{"formula": "spinel cobalt gallate", "xc": "r²SCAN+U", "formation energy [eV/atom]": -1.96}
{"formula": "Li3Cu3Al2", "sg": "R3m", "xc": "r2SCAN", "formation energy [eV/atom]": -0.19}
{"formula": "Sc4TiN4", "sg": "R-3m", "xc": "r2SCAN", "formation energy [eV/atom]": -1.87}
{"formula": "HfTa2Se6", "sg": "C2/m", "xc": "r²SCAN+D4", "formation energy [eV/atom]": -1.10}
{"formula": "CsBF4 (caesium tetrafluoroborate)", "sg": "Pnma", "xc": "r²SCAN+rVV10", "formation energy [eV/atom]": -3.29, "measured": "formation enthalpy = -1888 kJ/mol (298.15 K, National Bureau of Standards critical evaluation of thermochemical measurements)"}
{"formula": "Ag2CdSiTeS3", "sg": "Cm", "xc": "r2SCAN", "formation energy [eV/atom]": -0.46}
{"formula": "Rh3SnB", "sg": "I4/mcm", "xc": "r2SCAN", "formation energy [eV/atom]": -0.45}
{"formula": "La17Sc6SbO36", "sg": "P1", "xc": "HSE06", "formation energy [eV/atom]": -3.47}
{"formula": "MgHgSi2As4", "sg": "I-42m", "xc": "r²SCAN+rVV10", "formation energy [eV/atom]": -0.14}
{"formula": "TlGaSe2 (thallium gallium diselenide)", "sg": "I4/mcm", "xc": "r²SCAN+rVV10", "formation energy [eV/atom]": -0.67}
{"formula": "Ca4S3", "sg": "R-3m", "xc": "rev-vdW-DF2", "formation energy [eV/atom]": -1.94}
{"formula": "Sc4Ni3Ga", "sg": "R-3m", "xc": "r2SCAN", "formation energy [eV/atom]": -0.51}
{"formula": "C14 SrMg2", "sg": "P63/mmc", "xc": "r2SCAN", "formation energy [eV/atom]": -0.11, "measured": "formation enthalpy = -21.3 kJ/mol, or -0.0737 eV/atom (Laves phase)"}
{"formula": "Sc2Ge2O7 (scandium pyrogermanate)", "sg": "Fd-3m", "xc": "r²SCAN+rVV10", "formation energy [eV/atom]": -2.85}
{"formula": "CuHg2AlTe4", "sg": "I-4", "xc": "r²SCAN+rVV10", "formation energy [eV/atom]": -0.28}
{"formula": "CaCdSi2P4", "sg": "I-4", "xc": "r²SCAN+rVV10", "formation energy [eV/atom]": -0.47}
{"formula": "Rb4CuSi2O7", "sg": "P-1", "xc": "r2SCAN", "formation energy [eV/atom]": -2.25}
{"formula": "orthorhombic beryllium silicon nitride", "xc": "SCAN", "formation energy [eV/atom]": -1.42}
{"formula": "Si3As4", "sg": "P-43m", "xc": "r²SCAN+rVV10", "formation energy [eV/atom]": -0.06}
{"formula": "Li4Ni3Ti5O16", "sg": "P1", "xc": "r²SCAN+U+rVV10", "formation energy [eV/atom]": -2.53}
{"formula": "Cd2OS", "sg": "Pna21", "xc": "r²SCAN+rVV10", "formation energy [eV/atom]": -0.98}
{"formula": "V2Cu", "sg": "P21/m", "xc": "r2SCAN", "formation energy [eV/atom]": 0.02}
{"formula": "AgAu5Si", "sg": "P4/mmm", "xc": "r2SCAN", "formation energy [eV/atom]": -0.04}
{"formula": "BeNi7Sn8(BO3)16", "sg": "R-3", "xc": "r²SCAN+U", "formation energy [eV/atom]": -2.22}